- C15CuN20Ti40 [P-1], no spin: r²SCAN mass density 5.14 g/cm3, atomization energy per atom 6.72 eV per atom, density of states at the Fermi level 0.314 per eV per atom
- GdMn8O48Se8Sr7 [P1]: r²SCAN+U shear modulus 49 GPa, Young's modulus 126 GPa
- Ca2Pd [P-62m], (21-30) surface: r²SCAN E_surf 0.63 J/m²
- GaO3V [P-1]: r²SCAN+U mass density 5.15 g/cm3, energy above the convex hull of competing phases 5 meV atom⁻¹
- Fe13Co3 [P4/mmm]: r²SCAN V/N 11.5 A^3/atom
- Ni2ScZr2 [R-3]: r²SCAN E_form -0.31 eV per atom
- AlGeNa [R-3m]: r²SCAN bulk modulus B0 37 GPa
- As3BiCa4Sr12Te10(001) [Pm]: r²SCAN+rVV10 E_surf 0.58 J/m²
- SbSeS5 [P1]: r²SCAN+rVV10 V/N 28.3 A^3/atom
- Ge2O5Ra [Cmce]: HSE06 E_form -2.03 eV per atom
- InKO2 [Pbca]: HSE06 calculated electronic band gap 3.26 eV
- SnSrTe2 [Pm], neutral Sr vacancy (V(Sr)), Sr-rich: r²SCAN formation energy 4.83 eV
- BeTe4Zn3 [P63mc]: r²SCAN+rVV10 E_form -0.50 eV per atom
- O6SrTa2 [Pnma]: r²SCAN E_form -3.30 eV per atom
- AlAuB4Cd4F28(001) [P-1]: r²SCAN+rVV10 IE (semilocal DFT) 11.00 eV, semilocal EA 9.07 eV
- Al4CoPt3(110) [Im-3m]: r²SCAN E_surf 1.33 J/m²
- La5Sb2Te2 [I4/mmm]: r²SCAN+rVV10 E_form -1.53 eV per atom
- Hf3O16Si4Ti [P-4m2]: r²SCAN bulk modulus B0 235 GPa
- Bi2O13V4 [Cmc21]: r²SCAN+rVV10 V/N 11.9 A^3/atom
- AlCaLiO4Zn [I-4]: r²SCAN mass density 3.76 g/cm3, energy above the convex hull of competing phases 49 meV atom⁻¹, atomization energy per atom 5.16 eV per atom
- PrRhS3 [R-3]: r²SCAN (remark: 4f moments left out) total magnetic moment per atom 0.00 μB per atom
- Ce4Ge6Tc7 [Im-3m]: GGA-PBEsol bulk modulus B0 158 GPa
- CaO8S2Sr [Pmmn]: a hybrid's calculation of manganese's light (HSE06 ΔSCF on r²SCAN+U's structure, scaled to measurement) photon energy of Mn(II) emission 2.55 eV
- LuYO2(O2) [P21/m]: r²SCAN+rVV10 E_form -3.27 eV per atom